First-principles data

When Ti2CSi (R-3m, No. 166) (biaxially strained by +1.6% in the (0001) plane) is calculated with SevenNet-l3i5 (machine-learned potential), the volume is 13.2 Å³ per atom.
When NbFeCaSrO6 (F-43m, No. 216) (P = 20 GPa) is calculated with PET-OMat-S (machine-learned potential), the volume is 11.1 Å³ per atom.
When Ti3NbO8 (Pmm2, No. 25) is calculated with MACE-MPA-0 (machine-learned potential), the volume is 18.1 Å³ per atom.
We ran DFT-PBEsol on WGeSn (C2/m, No. 12) and found that its volume is 17.1 Å³ per atom.
When ZrHf2O6 (I4/mmm, No. 139) (P = 4 GPa) is calculated with DFT-PBEsol, the volume is 10.5 Å³ per atom.
When GaAlCs2S4 (C2, No. 5) (biaxially strained by -2.4% in the (001) plane) is calculated with DFT-PBEsol, the volume is 29.0 Å³ per atom.
When rock salt HfC (Fm-3m, No. 225) (uniaxial strain ε = +2% along [001]) is calculated with PET-MAD-S 1.6 (machine-learned potential), the volume is 12.7 Å³ per atom.
When Au2S (Pn-3m, No. 224) (P = 6 GPa) is calculated with SevenNet-0+D3(BJ) (machine-learned potential), the volume is 22.7 Å³ per atom. Experimentally, Au2S (Pn-3m) at ambient pressure has a volume of 21.09 Å³/atom (diffraction).
When GaScYN3 (Cm, No. 8) (biaxially strained by -3% in the (001) plane) is calculated with PET-OMAD-S (machine-learned potential), the volume is 11.3 Å³ per atom.
When MoVS4 (P-6m2) is calculated with DFT (LDA) (remark: doubtful), the volume is 16.4 Å³ per atom.
When Al5ZrC6 (C2/m, No. 12) is calculated with DFT-r2SCAN, the volume is 10.3 Å³ per atom.
We ran PBEsol+SOC on ZnPbTe2 (P-4m2, No. 115) and found that its volume is 36.0 Å³ per atom.
We ran PET-OMat-S (machine-learned potential) on CrNbN2 (P4/mmm, No. 123) (uniaxial strain ε = -3% along [100]) and found that its volume is 10.0 Å³ per atom.
We ran DFT (LDA) on Sb2O3 (P-3m1) (at 3 GPa) and found that its volume is 13.6 Å³ per atom. Measurements on Sb2O3 (Fd-3m) at ambient pressure find a volume of 17.17 Å³/atom (diffraction).
When SrSnBi2 (I4/mmm) (+0.8% uniaxial strain along [110]) is calculated with PET-OMAD-S (machine-learned potential), the volume is 30.1 Å³ per atom.
We ran revPBE+D3(BJ) on LuCsS2 (R-3m, No. 166) and found that its volume is 27.2 Å³ per atom.
We ran PET-MAD-S 1.6 (machine-learned potential) on ordered Sn0.25Si0.75 (Fmm2, No. 42) (uniaxial strain ε = +1% along [001]) and found that its volume is 24.9 Å³ per atom.
We ran DFT-PBE on ordered Mg0.2Zn0.8Te (R3m, No. 160) and found that its volume is 30.5 Å³ per atom.
When Ga2IrMn (P4/mmm, No. 123) (uniaxial strain ε = -0.5% along [100]) is calculated with PET-OMat-S (machine-learned potential), the volume is 14.1 Å³ per atom.
When Al3Pt2 (P-3m1, No. 164) is calculated with DFT-r2SCAN, the volume is 15.9 Å³ per atom.
We ran DFT-PBE on Pb3Ge2Si (P3m1) (at 1.5 GPa) and found that its volume is 31.4 Å³ per atom.
We ran PBE+D3(BJ) on HfZrCl8 (P2) (+1.5% biaxial strain in the (001) plane) and found that its volume is 28.1 Å³ per atom.
We ran SevenNet-0 (machine-learned potential) on Tl2CaSi2 (P4mm, No. 99) (biaxially strained by -0.5% in the (110) plane) and found that its volume is 30.5 Å³ per atom.
When A-Gd2O3 (uniaxial strain ε = -1% along [11-20]) is calculated with DFT-PBEsol, the volume is 13.9 Å³ per atom. Experiment gives unstrained Gd2O3 (Ia-3) a volume of 15.70 Å³/atom (diffraction).
We ran DFT-PBEsol on ordered Sn0.1Ge0.1Si0.8 (R3m, No. 160) (biaxially strained by +1.5% in the (0001) plane) and found that its volume is 22.1 Å³ per atom.
When Cu2PbGeS4 (I-4) (-2.4% biaxial strain in the (001) plane) is calculated with DFT-PBEsol, the volume is 20.9 Å³ per atom.
When Cu6Hg3As4S12 (R3) (+0.5% uniaxial strain along [0001]) is calculated with revPBE+D3(BJ), the volume is 19.7 Å³ per atom. Experimentally, unstrained Cu6Hg3As4S12 (R3) has a volume of 20.31 Å³/atom (diffraction).
When Al2CuAg (Pmm2, No. 25) is calculated with MACE-MPA-0 (machine-learned potential), the volume is 15.1 Å³ per atom.
We ran DFT (LDA) on AgNaClI (R3m, No. 160) (P = 2 GPa) and found that its volume is 23.2 Å³ per atom.
We ran MACE-MPA-0 (machine-learned potential) on Al4InAs4Sb (Imm2, No. 44) (uniaxial strain ε = +1.2% along [100]) and found that its volume is 25.8 Å³ per atom.
We ran DFT-PBEsol on MnS (I-4m2, No. 119) and found that its volume is 19.3 Å³ per atom. As measured, MnS (F-43m) has a volume of 21.95 Å³/atom (diffraction).
When TaSiCSn (Pmm2) is calculated with DFT-PBE, the volume is 17.1 Å³ per atom.